Calculated properties

Calculations on HfVB2 (Pmn21) with PET-OMAD-S (machine-learned potential) yield a bulk modulus B0 of 211 GPa.
Calculations on In3Na5O4 (No. 25) (-0.5% [010] uniaxial strain) with DFT-r2SCAN yield a distance from In to its farthest first-shell neighbor of 2.258 Å.
Calculations on La2NiGeO6 (No. 148) with PBE+U yield a calculated Eg sampled on the k-grid (possibly larger than the full-zone gap, set to 0 when less than 0.1 eV) of 3.75 eV.
With DFT (LDA), we obtain for BaMg2Bi2 (P-3m1) (+1.2% uniaxial strain along [0001]) an a-axis length of 4.799 Å, a c-axis length of 8.202 Å, a density of 6.131 g/cm^3, an avg. NN distance rNN of 3.042 Å, a shortest Bi–neighbor distance in the first coordination shell of 2.924 Å and a distance from Bi to its farthest first-shell neighbor of 2.945 Å. As measured, unstrained BaMg2Bi2 (Al2CaSi2 type, P-3m1) has a = 4.86, c = 8.22 Å (X-ray diffraction) and a density of 5.95 g/cm³ (X-ray density).
With DFT-PBEsol, we obtain for CrN (P-6m2) a mean atomic volume of 7.8 Å3/atom. When CrN (Fm-3m) is measured, the volume is 8.92 Å³/atom (diffraction).
Calculations on ferroelectric orthorhombic zirconium dioxide (-1% (001) biaxial strain) with DFT-r2SCAN yield a hole effective mass (harmonic mean over directions) of 1.995 m₀, a strain energy of 3.687 meV/atom and a half-trace of the in-plane stress tensor (compression negative) of -4.793 GPa.
With DFT-PBEsol, we obtain for Sn2NbTiO6 (No. 107) (+1.5% (001) biaxial strain) a DOS within ~0.2 eV of EF of 0.291 states/eV per atom, a strain energy of 3.288 meV/atom and a half-trace of the in-plane stress tensor (compression negative) of 2.770 GPa.
With GLLB-SC, we obtain for Cd2ZnSeTe2 (No. 44) (+3% (100) biaxial strain) a hole effective mass (harmonic mean over directions) of 0.169 m₀.
Calculations on SnIn2ZrO6 (No. 155) with MACE-MPA-0 (machine-learned potential) yield a softest optical mode frequency at q = 0 (negative if unstable) of -258.2 1/cm.
With HSEsol, we obtain for ordered BaHg0.5Zn0.5O2 (No. 123) (+2% biaxial strain in (001), no Poisson relaxation) a calculated energy band gap of 1.21 eV.
With SCAN, we obtain for SrBaTi2O6 (P4/mmm) a calculated energy band gap of 2.24 eV. When Ba0.5Sr0.5TiO3 (alloy, Pm-3m) is measured, the optical gap is 3.96 eV (film).
With DFT-PBEsol, we obtain for MoFeGa (No. 107) (remark: doubtful) an a-axis length of 2.836 Å, a c-axis length of 9.667 Å, a density of 9.463 g/cm^3, an avg. NN distance rNN of 2.495 Å, a shortest Ga–neighbor distance in the first coordination shell of 2.477 Å and a distance from Ga to its farthest first-shell neighbor of 2.998 Å.
Calculations on YS (Fm-3m) (on the lattice of LaS) with DFT-r2SCAN yield a calculated energy band gap of 0.00 eV. When unstrained YS (Fm-3m) is measured, the band gap is 0 eV (a metal, no gap).
Calculations on trigonal lithium niobate (initial symmetry R3c) with DFT-PBEsol (remark: doubtful: it includes the strain energy of another functional's geometry) yield an E_f of -2.64 eV/atom. Experimentally, it has a formation enthalpy of -1365.2 kJ/mol (hexagonal, 298 K).
With SevenNet-0 (machine-learned potential), we obtain for RbYCuN2 (P-4m2) a mean atomic volume of 21.4 Å3/atom.
With DFT-PBE, we obtain for double perovskite Ca2TiSiO6 (+1.5% (001) biaxial strain) a calculated minimum direct energy gap of 2.342 eV.